First-principles data

| Compound | Symmetry | Case | Method | Result | experimental value |
|---|---|---|---|---|---|
| Nb7Mo | P4/mmm | - | r2SCAN+SOC | volume per atom 17.7 Å³/atom | - |
| Ru5Ge2Si3 | P2/m | - | MACE-MPA-0 (machine-learned potential) | lowest Γ-point phonon frequency excluding acoustic modes (imaginary reported as negative) 97.30 cm⁻¹ | - |
| WInO4 | Cmmm | uniaxial strain ε = +2% along [010] | vdW-DF3-opt2 | density of states N(E) averaged over approximately EF ± 0.2 eV 0.224 states/eV per atom | - |
| Co2B | I4/mcm | at a pressure of 2.5 GPa | HSE06 | volume per atom 8.6 Å³/atom | Co2B (I4/mcm) at ambient pressure: volume 8.85 Å³/atom (diffraction) |
| InAl3SbAs3 | Pmm2 | - | B3PW91 | calculated bandgap 1.91 eV | - |
| Zn8SSe2Te5 | Pmm2 | - | r2SCAN | volume per atom 25.8 Å³/atom | - |
| Ta5RuGe2 | P-4m2 | - | MACE-MPA-0 (machine-learned potential) | C44 70.58 GPa; Hill-averaged Poisson ratio 0.346; polycrystalline longitudinal sound velocity 4.914 km s⁻¹; S-wave velocity of the polycrystalline material 2.386 km s⁻¹; Debye temperature from elastic wave velocities 315.2 K | - |
| CrN | P6_3/mmc | - | r2SCAN | ΔEf -0.50 eV atom⁻¹ | CrN (Fm-3m): formation enthalpy -123.1 kJ/mol (298 K) |
| Sc2TiCu | P4/mmm | -1.5% uniaxial strain along [001] | LDA (VWN) | density of states N(E) averaged over approximately EF ± 0.2 eV 1.192 states/eV per atom; avg. Fermi velocity vF 2.371 10⁵ m/s | - |
| TiW2CrN4 | P3m1 | P3m1-type order, 4% pairs of dissimilar atoms | v2-sregTM | density of states N(E) averaged over approximately EF ± 0.4 eV 0.546 states/eV per atom; spin polarization around the Fermi energy 19.69 %; maximum local spin moment 1.916 μ_B | - |
| W2CrMn | Fm-3m | on the lattice of V2CrMn | PBEsol | magnetic moment per atom 0.00 μB per atom | - |
| tetragonal spinel ZnV2O4 | - | +2% biaxial strain parallel to (001) | SevenNet-l3i5 (machine-learned potential) | volume per atom 11.3 Å³/atom | unstrained ZnV2O4 (Fd-3m): volume 10.62 Å³/atom (diffraction) |